Calculated properties

HSE06 predicts that tetragonal Cd2SiS4 (I-42m, no. 121) has a calculated lowest direct bandgap of 3.664 eV.
r2SCAN+SOC predicts that monoclinic RbTlPdF3Br (Pm, no. 6) has a volume per atom of 22.3 Å^3/atom.
vdW-DF gives RbSnAs (P3m1) a calculated bandgap energy of 0.36 eV.
r2SCAN+rVV10 gives hexagonal Ni2InSn (P-6m2, no. 187) a volume per atom of 16.9 Å^3/atom.
PBEsol predicts that tetragonal Li2HfZn2In (I4/mmm, no. 139) has a bulk modulus B of 56 GPa.
r2SCAN gives Li6TeO6 (R-3) a calculated lowest direct bandgap of 4.402 eV.
optB88-vdW predicts that tetragonal BaCuSn3 (I4mm, no. 107) (-1% biaxial strain in the (100) plane) has a volume per atom of 27.8 Å^3/atom.
PBEsol gives orthorhombic Ba2CdO3 (Immm, no. 71) a formation energy per atom of -2.07 eV atom⁻¹.
N12 predicts that BaTa2O6 (Pbam) (remark: doubtful) has an average electron effective mass of 1.27 m_e.
HSE06 gives B2 NiMn (Pm-3m, no. 221) (+1.6% uniaxial strain along [110], other dimensions held) a magnetic moment of 2.50 Bohr magnetons per atom.
GW (G0W0@r2SCAN) gives baddeleyite-type NbNO (P21/c) a calculated bandgap energy of 2.31 eV. Experimentally, NbNO (P21/c) has an optical gap of 2.1 eV (at an unstated temperature, on a film).
r2SCAN gives orthorhombic TiNbO4 (Cmmm, no. 65) a lowest zone-centre optic mode frequency (negative when imaginary) of 119.4 cm-1.
PBEsol gives Cu3InSb2 (I4/mmm) a volume per atom of 19.0 Å^3/atom.
TASK predicts that rhombohedral In2Al3P5 (R3m, no. 160) has a calculated lowest direct bandgap of 3.062 eV.
AM05 gives trigonal HfTiSn2C4 (P3m1, no. 156) an average electron effective mass of 0.50 m_e.
r2SCAN gives monoclinic Ga2S2Se (Cc, no. 9) (-1% biaxial strain in the (001) plane) a strain energy per atom of 1.042 meV atom⁻¹ and an average of the two in-plane principal stresses (tension taken as positive) of -0.734 GPa.
PBEsol gives cubic TiMn2Ga (Fm-3m, no. 225) (-1.2% biaxial strain in the (001) plane) a magnetic moment of 0.73 Bohr magnetons per atom.
WC gives trigonal RbKAg2Te2 (P-3m1, no. 164) a calculated lowest direct bandgap of 0.437 eV.
PBE0 predicts that SrCaYAgSe4 (P2/m) (+1.6% biaxial strain in the (001) plane, other dimensions held) has a calculated bandgap energy of 2.62 eV.
r2SCAN predicts that orthorhombic MgHg2S3 (Imm2, no. 44) has a calculated bandgap energy of 0.94 eV.
HSE06 gives tetragonal Ba2AuTlO4 (P4/mmm, no. 123) (on the lattice of Ba2AuInO4) (remark: doubtful) a calculated bandgap energy of 0.35 eV.
HSE06 gives tetragonal LaAg2 (I4/mmm, no. 139) a lowest zone-centre optic mode frequency (negative when imaginary) of 86.38 cm-1.
PBEsol gives L12 Mn3Pt (Pm-3m) a magnetic moment of 0.43 Bohr magnetons per atom.
MACE-MPA-0 (machine-learned potential) gives orthorhombic TaRuSi (Cmcm, no. 63) a Hill shear modulus of 89.79 GPa, a polycrystalline Young's modulus (Hill) of 240.6 GPa, a Poisson's ratio (Hill) of 0.340, a polycrystalline P-wave velocity of 5.684 km s⁻¹, a polycrystalline shear wave velocity of 2.800 km s⁻¹ and a Debye temperature from elastic wave velocities of 379.6 K. In experiments on TaRuSi (orthorhombic TiFeSi type, Ima2), the Debye temperature is 296 K (ceramic, calorimetric, low-temperature specific heat).